Simulation summary

[LDA] Al5GaN6 (aluminum gallium nitride) in C2/m: calculated Eg = 3.46 eV
[PBEsol] ordered YSc0.5Ga0.5N2 (11-20) surface in R3m, 8.2 Å thick: ionization potential (IP) = 3.18 eV
[vdW-DF-C09] ordered Hf0.8Zr0.2Se2 in C2/m, two-dimensional structure, 1 ML: calculated direct band gap = 0.631 eV
[PBE] ordered Mg0.5Cd0.25Zn0.25O (11-20) surface in P3m1, 8.4 Å thick: average distance from each atom to its closest neighbor = 1.976 Å, slab thickness d between the centres of the outermost atoms = 7.378 Å, shortest interatomic distance = 1.880 Å
[PBEsol] Cd3SSeTe in P3m1, point defect P_Te, 1 in every 4 substituted (remark: doubtful: the moment doesn't fit the electron count, so bands are partly filled on this k-mesh): net μ_spin per cell = 0.555 Bohr magnetons, highest spin magnetic moment among all atomic sites = 0.085 Bohr magnetons
[r2SCAN] Hg3Zn3Se5Te in P3m1: lattice parameter along the a axis = 4.209 Å, lattice parameter c = 21.12 Å
[rev-vdW-DF2] ZrSSe in P3m1, two-dimensional structure, 3 monolayers: energy of cleavage = 0.34 J/m2
[PBE] CdMnO2 (cadmium manganese oxide) in R-3m (remark: not the ground state; doubtful): DOS within ~0.4 eV of EF = 0.142 states/eV per atom, spin polarisation near the Fermi level = 73.02 %
[PBEsol] VNbN2 (vanadium niobium nitride) in P3m1: DOS within ~0.2 eV of EF = 0.554 states/eV per atom, average Fermi velocity = 2.655 10⁵ m/s
[AM05] pyrochlore La2Ti2O7 in Fd-3m, Sb substituting for Ti, 1 in 8 (remark: doubtful: it includes the strain energy of another functional's geometry): energy of substitution = 6.40 eV
[LDA] PtTe2 in P-3m1, (10-10) surface, 10.5 Å film: calculated Eg = 0.00 eV [experiment: PtTe2 (1T monolayer, P-3m1): band gap 0.51 eV (monolayer, film, scanning tunneling spectroscopy)]
[PBE] TiMoN2 (titanium molybdenum nitride) in P-6m2, (11-20) facet, 5.7 Å thick: DOS within ~0.2 eV of EF = 0.751 states/eV per atom